Computed values

Crystal, Space group, Case, Theory, Remark, Result, measured
SnGeTe2, Pmn21, -2.25% biaxial strain in the (010) plane, rVV10, doubtful, electronic density of states near the Fermi level (within about 0.2 eV) 0.064 states/eV per atom, -
Ga2TeSe, -, sheet, DFT-LDA, -, electron effective mass m* 0.15 m0, -
MgZn2O3, "P63mc, No. 186", -, DFT-LDA, -, enthalpy of formation -2.0 eV per atom, -
cubic barium zirconium oxide, -, +1.6% (110) biaxial strain, HSE06@PBE, -, computed E_g^dir 5.052 eV, "unstrained BaZrO3 (cubic perovskite, Pm-3m): smallest direct gap 4.86 eV (UV-visible transmittance)"